{"compound": "WZ indium arsenide", "system": "ε_[11-20] = +2%, uniaxial", "measured": "unstrained InAs (F-43m): volume 27.79 Å³/atom (diffraction)", "method": "HSE06", "volume [Å³ per atom]": 28.7}
{"compound": "MgScTi", "space_group": "P3m1", "method": "HSE06", "density of states within about 0.2 eV of the Fermi level [states/eV per atom]": 0.666, "mean Fermi velocity [10⁵ m/s]": 2.298, "shear modulus (Hill average) [GPa]": 41.80, "Young's modulus (Hill average) [GPa]": 102.7, "elastic constant C11 [GPa]": 132.5, "elastic constant C12 [GPa]": 43.81}